Calculated properties

* Bi<sub>4</sub>O<sub>3</sub>Te<sub>3</sub>, atomically thin sheet: GGA-PBE (remark: without LO-TO splitting) highest Γ-point phonon frequency 353 cm-1
* cubic HfO2 (Fm-3m): GGA-PBE (remark: without LO-TO splitting) highest Γ-point phonon frequency 568 cm-1 [observed: HfO2 (P21/c): highest zone-centre phonon 773 cm⁻¹ (Raman scattering)]
* Li<sub>2</sub>AlPTe (P4/mmm), at the lattice parameters of Li<sub>2</sub>GaPTe: PET-OMat-S (machine-learned potential) (remark: without LO-TO splitting) highest Γ-point phonon frequency 399 cm-1
* potassium germanium iodide (KGeI<sub>3</sub>) (R3m): LDA (remark: without LO-TO splitting) highest Γ-point phonon frequency 126 cm-1
* CoNi4Si10 (R-3m): PET-OMat-S (machine-learned potential) (remark: without LO-TO splitting) highest Γ-point phonon frequency 402 cm-1
* ZrTi2N3 (P-3m1): LDA (remark: without LO-TO splitting) highest Γ-point phonon frequency 609 cm-1
* ThAl (Cmcm), uniaxially strained by +1.2% along [100]: r²SCAN (remark: without LO-TO splitting) highest Γ-point phonon frequency 343 cm-1
* WSiGe (P3<sub>2</sub>12), uniaxially strained by -0.75% along [0001]: MACE-MPA-0 (machine-learned potential) (remark: without LO-TO splitting) highest Γ-point phonon frequency 339 cm-1
* Cd<sub>6</sub>SSe<sub>2</sub>Te<sub>3</sub> (Cm): Stillinger-Weber (force field) (remark: without LO-TO splitting) highest Γ-point phonon frequency 341 cm-1
* Al<sub>4</sub>PAs<sub>2</sub>Sb (Pm): PET-MAD-S 1.6 (machine-learned potential) (remark: without LO-TO splitting) highest Γ-point phonon frequency 397 cm-1
* rutile germanium dioxide (P4<sub>2</sub>/mnm), ε<sub>biax</sub> = +2.4% in the (001) plane, all other strains zero: GGA-PBE (remark: without LO-TO splitting) highest Γ-point phonon frequency 735 cm-1 [observed: unstrained GeO2 (rutile-type, P42/mnm): highest zone-centre phonon 873 cm⁻¹ (300 K, micro-Raman spectroscopy)]
* rhombohedral lanthanum gallate: GGA-PBE (remark: without LO-TO splitting) highest Γ-point phonon frequency 661 cm-1
* W<sub>3</sub>Re (Immm), uniaxially strained by +1.5% along [001]: EAM (force field) (remark: without LO-TO splitting) highest Γ-point phonon frequency 250 cm-1
* PdFe3 (Fm-3m): EAM (force field) (remark: without LO-TO splitting) highest Γ-point phonon frequency 252 cm-1
* ordered Hf<sub>0.5</sub>Zr<sub>0.5</sub>S<sub>2</sub> (P-3m1): PBE+D3(BJ) (remark: without LO-TO splitting) highest Γ-point phonon frequency 346 cm-1
* ordered W<sub>0.4</sub>Mo<sub>0.6</sub> (Fmmm): EAM (force field) (remark: without LO-TO splitting) highest Γ-point phonon frequency 273 cm-1
* Ag<sub>2</sub>AuCl<sub>3</sub> (P-3m1): SevenNet-l3i5 (machine-learned potential) (remark: without LO-TO splitting) highest Γ-point phonon frequency 158 cm-1
* calcium hexaboride (CaB<sub>6</sub>) (Pm-3m), at the lattice parameters of LaB<sub>6</sub>: GGA-PBE (remark: doubtful: differences from other cells or methods may come from unequal k-meshes, smearings or other settings; without LO-TO splitting) highest Γ-point phonon frequency 1250 cm-1 [observed: unstrained CaB6 (Pm-3m): highest zone-centre phonon 1291 cm⁻¹ (13 K, Raman scattering)]
* LuHf<sub>2</sub>Zr (Pmm2): GGA-PBE (remark: without LO-TO splitting) highest Γ-point phonon frequency 155 cm-1
* Cd2STe (P3m1), +4.5% biaxial strain in the (0001) plane, other dimensions held: Stillinger-Weber (force field) (remark: without LO-TO splitting) highest Γ-point phonon frequency 319 cm-1
* PbMgSeTe (R3m): PET-OMat-S (machine-learned potential) (remark: without LO-TO splitting) highest Γ-point phonon frequency 209 cm-1
* lanthanum yttrium sulfide (LaYS<sub>3</sub>) (P3m1), uniaxially strained by -0.5% along [11-20]: MACE-MPA-0+D3(BJ) (machine-learned potential) (remark: without LO-TO splitting) highest Γ-point phonon frequency 287 cm-1
* WRuIr<sub>2</sub>O<sub>8</sub> (Cmmm): GGA-PBE (remark: without LO-TO splitting) highest Γ-point phonon frequency 755 cm-1
* TaMo (Pm-3m), +5.4% shear strain between [001] and [110]: GGA-PBE (remark: without LO-TO splitting) highest Γ-point phonon frequency 228 cm-1
* MgBe<sub>4</sub>SSe<sub>4</sub> (Imm2): PET-MAD-S 1.6 (machine-learned potential) (remark: without LO-TO splitting) highest Γ-point phonon frequency 593 cm-1
* Pb3Ge2Sn (P3m1): MACE-MPA-0 (machine-learned potential) (remark: doubtful: it relaxed to a cell whose proportions differ from the given one's by over 8%; without LO-TO splitting) highest Γ-point phonon frequency 201 cm-1
* CdSiCS (P3m1): MACE-MPA-0 (machine-learned potential) (remark: without LO-TO splitting) highest Γ-point phonon frequency 474 cm-1
* InGa3Se4 (P3m1), +2.4% uniaxial strain along [11-20], other dimensions held: PBE+D3(BJ) (remark: without LO-TO splitting) highest Γ-point phonon frequency 291 cm-1
* 4H-silver (P6<sub>3</sub>/mmc), +1.5% strain along the [1-100] axis, no transverse cell relaxation: EAM (force field) (remark: without LO-TO splitting) highest Γ-point phonon frequency 161 cm-1
* SbGaNAs (Pmm2): GGA-PBE (remark: without LO-TO splitting) highest Γ-point phonon frequency 404 cm-1
* InAlO<sub>3</sub> (R-3c): GGA-PBE (remark: without LO-TO splitting) highest Γ-point phonon frequency 680 cm-1
* MgCd<sub>2</sub>ZnSe<sub>4</sub> (I-4): GGA-PBE (remark: without LO-TO splitting) highest Γ-point phonon frequency 276 cm-1